How well do first-principles methods describe C2H4N8O6 (P-1)?

Volume: calculated: r²SCAN+rVV10 10.28 Å³/atom | lab: 10.76 Å³/atom (100 K, diffraction)